DFT (r2SCAN) predicts that MoN$_3$Y [#40] has an E$_{form}$ of -1.1 eV/atom.
DFT (r2SCAN) predicts that In$_2$NTi$_6$ [#225] has an E$_{form}$ of -0.6 eV/atom.
MACE-MPA-0 (machine-learned potential) predicts that Al$_2$Mg$_6$Sr [#123] has an E$_{form}$ of -0.1 eV/atom.
PET-OMat-S (machine-learned potential) predicts that MoRu4Co [P-6m2] has an E$_{form}$ of 0.1 eV/atom.
DFT (r2SCAN) predicts that GeO$_8$Si$_2$Sn [#1] has an E$_{form}$ of -2.3 eV/atom.
hybrid DFT (HSE06) gives La$_3$O$_6$Sc [#38] an E$_{form}$ of -3.5 eV/atom.
hybrid DFT (HSE06) predicts that SrPd2Si2 [I4/mmm] (remark: doubtful: it includes the strain energy of another functional's geometry) has an E$_{form}$ of -0.8 eV/atom.
DFT (LDA) gives HfMoS2TeSe [Imm2] (remark: doubtful: it includes the strain energy of another functional's geometry) an E$_{form}$ of -0.9 eV/atom.
r²SCAN+D3(BJ) gives MoS$_3$TeW [#8] an E$_{form}$ of -0.8 eV/atom.
HSE06+D3(BJ) gives MoReS$_6$Ti [#8] (remark: doubtful: it includes the strain energy of another functional's geometry) an E$_{form}$ of -1.1 eV/atom.
PET-OMat-S+D3(BJ) (machine-learned potential) gives C$_4$Li$_3$N$_4$Na [#6] an E$_{form}$ of -0.3 eV/atom.
DFT (PBEsol) predicts that Ce$_3$Rh$_2$ [#148] has an E$_{form}$ of -0.5 eV/atom.
DFT (PBEsol) predicts that CaNiSi$_3$ [#107] has an E$_{form}$ of -0.6 eV/atom.
rev-vdW-DF2 gives Hf3ZrTaS6Se4 [Cm] an E$_{form}$ of -1.4 eV/atom.
DFT (PBEsol) predicts that FeCo5Al6 [Cmmm] has an E$_{form}$ of -0.6 eV/atom.
DFT (LDA) gives InGa2Al3P6 [C2] (remark: doubtful: it includes the strain energy of another functional's geometry) an E$_{form}$ of -0.5 eV/atom.
DFT (r2SCAN) predicts that CoHf$_2$N$_2$ [#139] has an E$_{form}$ of -1.5 eV/atom.
MS1 predicts that AlMn$_3$Nb$_2$ [#194] (remark: doubtful: it includes the strain energy of another functional's geometry) has an E$_{form}$ of -0.1 eV/atom.
PET-OMat-S (machine-learned potential) gives CoPt3Se8 [R-3m] (remark: doubtful: it includes the strain energy of another functional's geometry) an E$_{form}$ of -0.3 eV/atom.
hybrid DFT (HSE06) predicts that LaY5Bi6 [C2/m] (remark: doubtful: it includes the strain energy of another functional's geometry) has an E$_{form}$ of -1.2 eV/atom.
r²SCAN+D3(BJ) gives Re$_2$SeTe$_3$ [#2] an E$_{form}$ of -0.2 eV/atom.
DFT (r2SCAN) gives Cs2KInCl6 [Fm-3m] an E$_{form}$ of -2.0 eV/atom.
MACE-MPA-0+D3(BJ) (machine-learned potential) predicts that Bi2TeO5 [Aem2] has an E$_{form}$ of -1.5 eV/atom.
DFT (r2SCAN) predicts that Pb$_4$SnTe$_5$ [#71] has an E$_{form}$ of -0.5 eV/atom.
r²SCAN+SOC gives SrZn$_{11}$ [#141] (remark: doubtful: it includes the strain energy of another functional's geometry) an E$_{form}$ of -0.2 eV/atom.
DFT (PBEsol) gives IrPt$_3$Si$_4$Sr$_4$ [#121] an E$_{form}$ of -0.8 eV/atom.
r²SCAN+SOC predicts that SSbSc$_2$ [#160] has an E$_{form}$ of -1.5 eV/atom.
hybrid DFT (HSE06) predicts that FePd$_2$Se$_2$ [#72] (remark: doubtful: it includes the strain energy of another functional's geometry) has an E$_{form}$ of -0.2 eV/atom.
DFT (PBEsol) predicts that Nb$_5$Ru$_3$ [#65] has an E$_{form}$ of -0.2 eV/atom.
DFT (LDA) predicts that InSSeZr [#160] (remark: doubtful: it includes the strain energy of another functional's geometry) has an E$_{form}$ of -1.2 eV/atom.
DFT (r2SCAN) gives LaY2Ni9 [R-3m] an E$_{form}$ of -0.3 eV/atom.
AM05 gives cubic double perovskite strontium nickel molybdate an E$_{form}$ of -2.3 eV/atom. Experimentally, Sr2NiMoO6 (I4/m) has a formation enthalpy of -2418 kJ/mol (powder, 298.15 K, drop solution calorimetry).